Calculated properties

With r²SCAN, we obtain for Sr2CaAs2 (space group P21/m) a formation energy of -1.36 eV/atom.

Calculations on HfHgS2 (space group R-3m, #166) with r²SCAN+rVV10 yield a shear modulus of 19 GPa and a Young's modulus of 47 GPa.

With r²SCAN, of the electrons alone, at long wavelengths, we obtain for AlCoSb2Se6 (space group P2_1/m, #11) a refractive index of 3.821 and a birefringence of 0.344.

With r²SCAN+rVV10, we obtain for TaO2Cl2 (space group Cccm, #66) a formation energy of -2.17 eV/atom.

Calculations on K2NaAlF6 (space group Fm-3m) with PBE yield a volume of 14.1 Å³/atom. When K2NaAlF6 (Fm-3m) is measured, the volume is 13.36 Å³/atom (diffraction).

Calculations on potassium nitrite (KNO2) (space group Cm, #8) with HSE06 yield a computed least direct gap of 4.67 eV, a density of 1.86 g/cm³ and an energy above competing phases of -3 meV/atom. In experiments on it, the density is 1.915 g/cm³ (monoclinic).

Calculations on Cd4OF6 (space group P4_2/nmc, #137) with r²SCAN yield a volume of 13.9 Å³/atom. Measurements on it find a volume of 13.82 Å³/atom (293 K, diffraction).

With r²SCAN, we obtain for PdNa3H7 (space group R-3m, #166) a formation energy of -0.20 eV/atom.

Calculations on FeCoCsF6 (space group C2/m, #12) with r²SCAN+U yield a computed least direct gap of 2.09 eV.

Calculations on SmHS (space group P6_3/mmc, #194) with HSE06 (remark: 4f levels left out) yield a computed least direct gap of 2.82 eV.

With r²SCAN, we obtain for 2H-NbLiS2 a volume of 15.9 Å³/atom. In the lab, NbLiS2 (P63/mmc) shows a volume of 15.49 Å³/atom (diffraction).

Calculations on RbNi3O6 (space group Cmcm) with r²SCAN+rVV10 (remark: the magnetic order is undecided) yield a largest atomic moment of 0.80 μB, a magnetisation of 0.00 T and a lead of parallel spins over the best other order of -1 meV per magnetic atom.

With r²SCAN+rVV10, we obtain for Cs2TaO2F5 (space group P1, #1) a net magnetic moment of 0.00 μB/atom.

Calculations on V2Tl8O9 (space group R-3m, #166) with r²SCAN yield a volume of 22.5 Å³/atom.

Calculations on PbIrGd (space group P-62m, #189) with r²SCAN yield a net magnetic moment of 2.39 μB/atom.

Calculations on Pb6SiO8 (space group F-43m) with r²SCAN yield a formation energy of -1.60 eV/atom.

Calculations on Rh2MnSe4 (space group C2/m, #12) with r²SCAN+rVV10 yield a density of 7.04 g/cm³, an energy above competing phases of 29 meV/atom and a cohesive energy of 4.31 eV/atom.

Calculations on Ga2PdYb (space group Cmcm, #63) with r²SCAN yield a bulk modulus of 90 GPa.

Calculations on Al2Au2Sr (space group P4/nmm, #129) with r²SCAN yield a volume of 21.2 Å³/atom.

With r²SCAN, we obtain for cesium aluminum molybdate (CsAlMo2O8) (space group P-3, #147) a formation energy of -2.45 eV/atom.

Calculations on lithium iron silicate (Li2FeSiO4) (space group P2_1, #4) with HSE06 yield a computed band gap of 3.64 eV.

With PBE, we obtain for LaRu2B6 (space group Immm) a volume of 10.4 Å³/atom.

With vdW-DF-cx, we obtain for SrGe2Br6 (space group R3, #146) a net magnetic moment of 0.00 μB/atom.

Calculations on CuMnO3 (space group Im-3) with the learned potential PET-OMATPES, at its own relaxed structure and not DFT's yield a volume in a learned potential, at its own relaxed structure of 9.08 Å³ per atom, a formation energy in a learned potential, at its own relaxed structures of -1.428 eV per atom and an energy above rivals in a learned potential, at its own relaxed structures of 73 meV per atom.